First-principles data

anti-NiAs-type NbN, +1.6% uniaxial strain along [0001] / HSE06 / mean atomic volume 10.6 A^3/atom; vs experiment: unstrained NbN (P63/mmc): volume 10.55 Å³/atom (diffraction)
H₄ZnO₂Br₂ (#12) / HISS / mean atomic volume 15.6 A^3/atom; vs experiment: H4ZnO2Br2 (Immm): volume 15.95 Å³/atom (diffraction)
chalcopyrite CuGaSe₂, -0.5% biaxial strain in the (100) plane / HSE06 / mean atomic volume 22.1 A^3/atom; vs experiment: unstrained CuGaSe2 (I-42d): volume 21.76 Å³/atom (293 K, diffraction)
BeMgZn₂S₄ (#111) / r2SCAN / mean atomic volume 18.9 A^3/atom
Cu₅AgO₂ (#8) / PBEsol / mean atomic volume 11.6 A^3/atom
Cd₂Zn₃O₅ (#119) / GAM / mean atomic volume 14.6 A^3/atom
RbHgAlF₆ (#149) / r2SCAN / mean atomic volume 17.5 A^3/atom
MgZr3 (I4/mmm), +1.5% biaxial strain in the (001) plane / PET-MAD-S 1.6 (machine-learned potential) / mean atomic volume 22.7 A^3/atom
PtAs₂ (#205) / r2SCAN / mean atomic volume 18.1 A^3/atom; vs experiment: volume 17.70 Å³/atom (diffraction)
NbRu₂ (#187) / HSE06 / mean atomic volume 14.7 A^3/atom
ScTeSe (P1) / PET-OMat-S (machine-learned potential) / mean atomic volume 24.5 A^3/atom
Cs2La2SSe3 (P3m1), +0.75% biaxial strain in the (0001) plane / PET-MAD-S 1.6 (machine-learned potential) / mean atomic volume 35.4 A^3/atom